Crystal  Symmetry  experiment  Functional  Theoretical VBM–CBM gap [eV]
KHBOF3  P21  -  HSE06 hybrid DFT  8.60
MnBaSb2  Imm2, no. 44  -  r2SCAN meta-GGA  0.28
CsCu5Se3  Pmma  band gap = 1.4 eV (optical absorption)  HSE06 hybrid DFT  1.03
InLuS2  R-3m, no. 166  -  HSE06 hybrid DFT  1.25
Mn2NiCl6  P-31m, no. 162  -  GGA-PBE  1.00
AlAuY  Pnma, no. 62  -  GGA-PBE  0.00
Pb4AuCs3  P-4m2, no. 115  -  HSE06 hybrid DFT  0.37
U3RaCs4O12  Fmm2, no. 42  -  r2SCAN meta-GGA  2.11
MnCoPt2  P4/mmm  -  r2SCAN+rVV10  0.00
NiBaAs2  Pmma, no. 51  -  HSE06 hybrid DFT  0.58
NiK2H6  P-3m1, no. 164  -  r2SCAN meta-GGA  3.46
Si2SbAs  R3m, no. 160  -  r2SCAN meta-GGA  0.69
rocksalt HgSe  Fm-3m, no. 225  HgSe (F-43m): band gap = 0.0 eV (zero-gap material)  r2SCAN meta-GGA  0.00
Be5ZnN4  R3m, no. 160  -  r2SCAN meta-GGA  2.81
RaTe  Fm-3m, no. 225  -  GGA-PBE  1.90
Gd5Cr3O12  P-1  -  r2SCAN+U  2.32
Ga2MgO4  R3m, no. 160  -  HSE06 hybrid DFT  4.36
AcNiF7  P21  -  r2SCAN meta-GGA  2.21
BaLi4Te3  P4/mmm, no. 123  -  DD-r2SCANH with spin-orbit coupling  2.45
CrKBr2F2  P-62m, no. 189  -  r2SCAN+U  2.27
Mg5CdS6  P31m  -  DD-r2SCANH with spin-orbit coupling  5.10
CsNO2  Amm2, no. 38  -  r2SCAN+rVV10  2.71
InAgSiTe4  I-4, no. 82  -  r2SCAN meta-GGA  1.66
CsInBr4  P4/n  -  HSE06 hybrid DFT  4.00
SnMg2SiP4  I-42m, no. 121  -  r2SCANh  1.46
RbS  Immm  -  HSE06 hybrid DFT  2.76
KCa2In  Fm-3m  -  HSE06 hybrid DFT  0.35
SnScCsO4  C2/m, no. 12  -  r2SCAN meta-GGA  3.44
TcMoK2O6  Fm-3m, no. 225  -  r2SCAN+U  0.00
KMgInSb2  Pnma  -  HSE06 hybrid DFT  0.60
CrNaGe2S6  C2/c, no. 15  -  GGA-PBE  0.68
Sr4SiI4  P2_1/m, no. 11  -  HSE06 hybrid DFT  0.98